First-principles data

At the DFT-r2SCAN level, ScZrPtPd (110) (#216) (t_film = 9.3 Å) shows a mean nearest-neighbor separation of 2.716 angstrom, a film thickness measured between the outermost atomic centers of 7.320 angstrom and a shortest interatomic distance d_min of 2.656 angstrom.
According to DFT (LDA), Bi substituting for Pt (next to 3 Se and 3 Te) in a sheet of Pt3Se4Te2 (site fraction 1/9) (remark: doubtful: the moment doesn't fit the electron count, so bands are partly filled on this k-mesh) has a cell spin magnetic moment of 0.857 Bohr magnetons and a max. atomic spin moment m_s of 0.053 Bohr magnetons.
According to DFT-r2SCAN, Ta4Nb4Mo (#139) has a N(E) within ~0.2 eV of E_F of 1.187 states/eV per atom.
According to r2SCAN+rVV10, Lu2VBiO8 (I-4) (remark: doubtful: it includes the strain energy of another functional's geometry) has a formation energy from the elements of -2.8 eV per atom.
According to DD-RSH-CAM, a neutral S-on-Te antisite (site 1 of 6) in Cd5Zn2STe6 (P1) (28-atom cell) has a calculated maximum gap around the Fermi energy of 1.589 eV and a calculated energy separation between the highest filled and lowest empty states of 1.589 eV.
According to DFT-HSE06, La3FeC3 (001) (#63) (t_film = 13.6 Å) (remark: doubtful: it includes the strain energy of another functional's geometry) has a surface energy per unit area of 0.9 J/m^2.
At the HISS level, ScInAlN3 (010) (#15) (t_film = 14.0 Å) shows an ionization energy of 5.4 eV.
According to DFT-HSE06, Ba2Ir2Al7In (P2/m) (remark: doubtful) has a N(E) within ~0.4 eV of E_F of 0.258 states/eV per atom.
At the DFT-HSE06 level, Pd substituting for Ag (next to 5 Ag, 4 Sc and 1 Ti) in ScTiAg4 (P4/mmm) (1 in 16) shows a N(E) within ~0.4 eV of E_F of 0.299 states/eV per atom, a near-E_F spin polarization of -3.51 %, a cell spin magnetic moment of 3.553 Bohr magnetons and a max. atomic spin moment m_s of 1.161 Bohr magnetons.
At the DFT-r2SCAN level, HfPt7 (#12) shows a N(E) within ~0.4 eV of E_F of 0.765 states/eV per atom.
According to DFT-PBEsol, Fe5Co3Pd2 (101) (#123) (t_film = 10.8 Å) (remark: doubtful: the result may have an error that comes from the set-up or the analysis) has a max. atomic spin moment m_s of 3.051 Bohr magnetons.
At the r2SCAN+SOC level, a neutral O self-interstitial in Zr4O (#148) (periodic cell with 30 atoms) shows a N(E) within ~0.4 eV of E_F of 0.558 states/eV per atom.
At the DFT-PBEsol level, Sc4TaP4N (#71) shows a volume of 16 Å³ per atom.
According to DFT-r2SCAN, SrPdIn4 (#63) has a volume of 25 Å³ per atom.
At the DFT-r2SCAN level, Mn2FeGaC (#123) shows a lattice constant a of 4.010 angstrom and a c lattice constant of 3.735 angstrom.
In experiments on Pt (Fm-3m), the volume is 15.09 Å³/atom (diffraction). At the SevenNet-l3i5 (machine-learned potential) level, Pt (Fm-3m) shows a volume of 16 Å³ per atom.
According to MACE-MPA-0+D3(BJ) (machine-learned potential), a neutral Ga monovacancy (next to 4 As) in InGa2N2As (#156) (48-atom cell, chemical potentials of the pure elements) has a formation enthalpy of 0.5 eV.
At the OFR2 level, Pt2PdZn4 (#139) shows a N(E) within ~0.4 eV of E_F of 0.287 states/eV per atom.
At the DFT-r2SCAN level, a neutral B self-interstitial in BaRu2BP (#107) (periodic cell with 25 atoms) shows a N(E) within ~0.4 eV of E_F of 0.461 states/eV per atom.
According to AM05, Ge3Si (Cmcm) has a calculated energy separation between the highest filled and lowest empty states of 0.200 eV.
At the DFT-r2SCAN level, Au3Sb2 (11-20) (#166) (t_film = 4.0 Å) shows a N(E) within ~0.2 eV of E_F of 0.408 states/eV per atom.
According to DFT-PBEsol, the (001) surface of Y3Fe4Ga4 (I-43m) (7.3 Å film) has a WF of 4.6 eV.
At the DFT-r2SCAN level, ZrNbGe2Sb2 (#99) shows a lattice constant a of 3.773 angstrom and a c lattice constant of 8.483 angstrom.
According to DFT-PBEsol, a neutral Li monovacancy (next to 5 Li, 4 N and 1 V) in alpha-Li7VN4 (periodic cell with 48 atoms) (remark: doubtful) has a cell spin magnetic moment of 0.337 Bohr magnetons and a max. atomic spin moment m_s of 0.064 Bohr magnetons.
At the DFT-HSE06 level, a neutral Sr self-interstitial in ordered SrZn2In0.5Al1.5 (#115) (periodic cell with 30 atoms) shows a N(E) within ~0.4 eV of E_F of 0.319 states/eV per atom.
According to r2SCAN+SOC, a neutral Rh monovacancy in TaRh2Ga (#123) (periodic cell with 32 atoms) has a N(E) within ~0.4 eV of E_F of 0.485 states/eV per atom.
According to DFT-r2SCAN, ordered TiAuAl0.5Ga1.5 (#69) has a N(E) within ~0.4 eV of E_F of 0.458 states/eV per atom and a ΔH_mix relative to TiAuAl2 (P4/mmm) and TiAuGa2 (P4/mmm) of 1.477 meV atom⁻¹.
According to DFT-r2SCAN, Ir2CoPt (#160) has a volume of 14 Å³ per atom.
According to mBEEF, a neutral Zr-on-Y antisite defect in YZrN2 (#123) (32-atom cell, chemical potentials of the pure elements) (remark: doubtful: it includes the strain energy of another functional's geometry) has a formation enthalpy of 0.0 eV.
According to DFT-PBEsol, Sr4PSbCl2 (#10) has a direction-averaged hole mass m_h (harmonic mean) of 0.459 m_e, a G_H of 16.74 GPa, an aggregate Young's modulus Y (VRH) of 42.11 GPa, a maximum phonon frequency at Γ (simulation cell) of 225.3 cm⁻¹, a Voigt-Reuss-Hill Poisson ratio ν_VRH of 0.258 and an aggregate compressional wave velocity V_P of 3.672 km/s.
At the DFT-r2SCAN level, Ge substituting for Al in SrGa3Al4 (#123) (site fraction 1/16) (remark: doubtful) shows a substitutional energy of 0.5 eV.
At the PET-OMat-S (machine-learned potential) level, a neutral Ir-on-Ti antisite defect in TiIr5 (#65) (supercell size: 36 atoms, chemical potential limit: Ir-rich) shows a formation enthalpy of 0.1 eV.